Simulation summary

| compound | symmetry | method | remark | result | experimental value |
|---|---|---|---|---|---|
| Ti4Mo3Cu | Pmmm, no. 47 | r²SCAN | - | shear modulus of elasticity 47.6 GPa; Young's modulus 130 GPa; Poisson's ratio σ 0.37; mass density 7.34 g/cm3; bulk modulus B 168 GPa; A^U 0.34 | - |
| BiInCl6 | C2, no. 5 | r2SCAN+rVV10 | - | atomic volume 28.7 Å^3/atom | - |
| Li2Ba4Cd3As6 | Cmcm | r2SCAN+rVV10 shifted to the HSE06 gap | - | static refractive index n(0) 3.17; high-frequency dielectric constant 10.0; refractive index at 589 nm 3.61; birefringence in the long-wavelength limit 0.145; 589 nm birefringence 0.510; absorption threshold for vertical transitions at α = 1 μm⁻¹ 1.25 eV | - |
| Zr2Rh5Ge | Pbam, no. 55 | r²SCAN | - | atomic volume 15.2 Å^3/atom | - |
| WMoTe4 | Cmm2 | r2SCAN+rVV10 | - | effective mass of electrons along the crystallographic b axis 0.65 m0; electron effective mass along c 0.77 m0; m_e*[100] 0.80 m0 | - |
| V6CrNi | Cmmm, no. 65 | r²SCAN | - | spectral reflectance R(λ) at 450 nm 54 %; spectral reflectance R(λ) at 550 nm 60 %; spectral reflectance R(λ) at 633 nm 63 %; spectral reflectance R(λ) at 650 nm 64 % | - |
| Tl2SrHgBr6 | R3 | HSE06 | - | theoretical direct band gap 3.38 eV; theoretical SOC-corrected band gap 3.20 eV; theoretical lowest direct energy gap with spin–orbit effects 3.36 eV | - |
| NaHg2UCl6 | Fm-3m, no. 225 | r2SCAN+U | - | NN U–Cl separation 2.54 Å; NN Na–Cl separation 2.87 Å; NN Hg–Cl separation 3.83 Å | - |
| Li2AgBi3Se6 | C2/m, no. 12 | r²SCAN | - | effective mass of electrons along the crystallographic b axis 0.15 m0; effective mass m_n* for electrons 24° away from [101] 0.16 m0; effective mass m_n* for electrons 17° away from [10−1] 0.80 m0 | - |
| Au5GaSb | P4/mmm, no. 123 | r²SCAN | - | stiffness matrix element C11 125 GPa; stiffness matrix element C12 93.9 GPa; stiffness matrix element C13 102 GPa; stiffness matrix element C33 140 GPa; stiffness matrix element C44 25.7 GPa; stiffness matrix element C66 16.0 GPa | - |
| NiRh4In5 | P4/mmm, no. 123 | r²SCAN | - | avg. Bader charge (Ni) -0.35 e; avg. Bader charge (Rh) -0.69 e; avg. Bader charge (In) 0.62 e | - |
| KN5 | Pnma | r²SCAN | - | stiffness matrix element C11 19.9 GPa; stiffness matrix element C12 12.3 GPa; stiffness matrix element C13 14.5 GPa; stiffness matrix element C22 46.6 GPa; stiffness matrix element C23 8.8 GPa; stiffness matrix element C33 32.5 GPa | - |
| Rb2PmTbO4 | P2/m, no. 10 | r²SCAN | - | effective mass m_n* for electrons 3° away from [10−1] 0.52 m0; effective mass m_n* for electrons 3° away from [101] 0.69 m0; effective mass of electrons along the crystallographic b axis 0.70 m0 | - |
| kyawthuite (BiSbO4) | - | HSE06 | - | theoretical direct band gap 4.42 eV; theoretical SOC-corrected band gap 4.10 eV; theoretical lowest direct energy gap with spin–orbit effects 4.20 eV | - |
| PbNiUO6 | P312 | r2SCAN+U | - | m_e* (∥ ab) 2.8 m0; electron effective mass along c 1.1 m0 | - |
| Sr2Pd6SnB | R-3m, no. 166 | r²SCAN | - | formation energy -0.62 eV atom⁻¹ | - |
| VTe3 | P21/c | r2SCAN+rVV10 | - | shear modulus of elasticity 17.5 GPa; Young's modulus 44.1 GPa; Poisson's ratio σ 0.26; mass density 6.30 g/cm3; bulk modulus B 27.0 GPa; A^U 2.9 | - |
| LiIn2S3I | Cm, no. 8 | r2SCAN+rVV10 | - | effective mass of electrons along the crystallographic b axis 0.24 m0; electron effective mass at 3° from the normal to the ab plane 0.29 m0; electron m* at 3° relative to the a axis 0.39 m0 | - |
| Fe6CoNi | R-3m, no. 166 | r²SCAN | - | Ni quadrupolar coupling constant C_Q (absolute value) 0.970 MHz; maximum nickel nuclear quadrupole resonance (NQR) frequency 0.485 MHz | - |
| Sr2Ca2Pt3 | R-3m | r²SCAN | metallic, and in good metals electrons carry most of the heat | ratio of bulk modulus to shear modulus 2.09; speed of sound (longitudinal) 3.23 km s⁻¹; speed of sound (transverse waves) 1.74 km s⁻¹; Debye-averaged speed of sound 1.95 km s⁻¹; Θ_D 196 K; theoretical minimum κ_L 0.43 W m-1 K-1 | - |
| spinel Li2NiGe3O8 | - | r2SCAN+U | - | avg. Bader charge (Li) 0.90 e; avg. Bader charge (Ni) 1.30 e; avg. Bader charge (Ge) 2.50 e; avg. Bader charge (O) -1.33 e | - |
| Zr2GaC | P63/mmc | r²SCAN | - | interband imaginary permittivity ε″ at 3 eV 12; interband imaginary permittivity ε″ at 5 eV 10 | - |
| MgMn2(PO4)2 | C2/c, no. 15 | r2SCAN+U shifted to the HSE06 gap | - | absorption threshold for vertical transitions at α = 1 μm⁻¹ 5.79 eV; theoretical excess of the optical onset over the energy gap 1.04 eV; absorption threshold for vertical transitions at α = 10 μm⁻¹ 7.20 eV; absorption coefficient at 589 nm from direct transitions 0.00 per μm; photovoltaic efficiency limit of a 0.5 μm film from direct optical transitions 0.0 % | - |
| GaTaO4 | I41md, no. 109 | HSE06 | - | theoretical direct band gap 4.05 eV; theoretical SOC-corrected band gap 4.04 eV; theoretical lowest direct energy gap with spin–orbit effects 4.04 eV | GaTaO4 (P2/c): band gap 4.61 eV (powder, diffuse reflectance) |
| TiCr2Pt9 | P4/mmm | r²SCAN | - | logarithmic derivative of the magnetic moment with respect to volume 0.77; bulk modulus B 242 GPa | - |
| AlHS | Pnnm, no. 58 | r2SCAN+rVV10 | - | NN Al–H separation 1.57 Å; NN Al–S separation 2.29 Å | - |
| ScRh4Sn3 | I4/mmm, no. 139 | r²SCAN | - | Sc 3d orbital occupancy per atom 1.8; occupied Sc 3d band center relative to the Fermi level -3.02 eV; Rh 4d orbital occupancy per atom 8.5; occupied Rh 4d band center relative to the Fermi level -2.98 eV; Sn 5s orbital occupancy per atom 1.3; occupied Sn 5s band center relative to the Fermi level -8.90 eV | - |
| YMg2 | Pnma, no. 62 | r²SCAN | - | Y 4d partial density of states at the Fermi level per eV per Y atom 1.42 | - |
| LaMoO4 | Cmcm, no. 63 | r2SCAN+U | - | m_e*[100] 0.92 m0; effective mass of electrons along the crystallographic b axis 9.2 m0; electron effective mass along c 22 m0 | - |
| IrPd5Al6 | Immm, no. 71 | r²SCAN | - | optical dielectric constant (real part, 633 nm) -7.5; imaginary part of the relative permittivity at 633 nm 3.9 | - |
| BaRu2Si2 | I4/mmm, no. 139 | r²SCAN | - | spectral reflectance R(λ) at 450 nm 37 %; spectral reflectance R(λ) at 550 nm 39 %; spectral reflectance R(λ) at 633 nm 40 %; spectral reflectance R(λ) at 650 nm 39 % | - |
| In3Sn2 | R-3m, no. 166 | r²SCAN | - | theoretical electronic band gap 0.00 eV | - |